First-principles data

We ran DFT-PBEsol on tetragonal Sc₄In₂N (I4/mmm, #139) (remark: without LO-TO splitting) and found that its ω_max(Γ) is 491 cm⁻¹.
We ran DFT-r2SCAN on hexagonal Zn₄InGaO₇ (P6₃/mmc, #194) (+2.4% biaxial strain in the (0001) plane, other dimensions held) (remark: without LO-TO splitting) and found that its ω_max(Γ) is 603 cm⁻¹.
When trigonal LaSc₂NSe₂ (P3̄m1, #164) is calculated with DFT-HSE06 (remark: without LO-TO splitting), the ω_max(Γ) is 401 cm⁻¹.
We ran DFT-r2SCAN on tetragonal ordered Cd₀.₂₅Hg₀.₇₅S (I4̄2m, #121) (remark: without LO-TO splitting) and found that its ω_max(Γ) is 278 cm⁻¹.
We ran SevenNet-0+D3(BJ) (machine-learned potential) on tetragonal K₂SrSnS₄ (I4̄2m, #121) (remark: without LO-TO splitting) and found that its ω_max(Γ) is 316 cm⁻¹.
When rhombohedral Cu₂HgO₃ (R3̄m, #166) is calculated with SevenNet-0 (machine-learned potential) (remark: without LO-TO splitting), the ω_max(Γ) is 545 cm⁻¹.
In experiments on unstrained BaBiO3 (breathing-distorted perovskite, C2/m), the highest zone-centre phonon is 565 cm⁻¹ (Raman scattering). When rhombohedral BaBiO₃ (-1.6% uniaxial strain along [0001]) is calculated with DFT-r2SCAN (remark: without LO-TO splitting), the ω_max(Γ) is 525 cm⁻¹.
When PtGe2 (Pnnm) (+1% biaxial strain in the (001) plane) is calculated with DFT-r2SCAN (remark: without LO-TO splitting), the ω_max(Γ) is 248 cm⁻¹.
We ran DFT-r2SCAN on rhombohedral ordered Ge₁.₅Si₁.₅C (R3m, #160) (remark: without LO-TO splitting) and found that its ω_max(Γ) is 679 cm⁻¹.
When monoclinic Sc₂InGaN₄ (C2/m, #12) is calculated with DFT-PBEsol (remark: without LO-TO splitting), the ω_max(Γ) is 622 cm⁻¹.
We ran DFT-PBEsol on TaN (P-62m) (-0.8% biaxial strain in the (0001) plane) (remark: without LO-TO splitting) and found that its ω_max(Γ) is 723 cm⁻¹.
When rhombohedral Ir₃Au (R3̄m, #166) (+2% biaxial strain in the (0001) plane) is calculated with SevenNet-0 (machine-learned potential) (remark: without LO-TO splitting), the ω_max(Γ) is 150 cm⁻¹.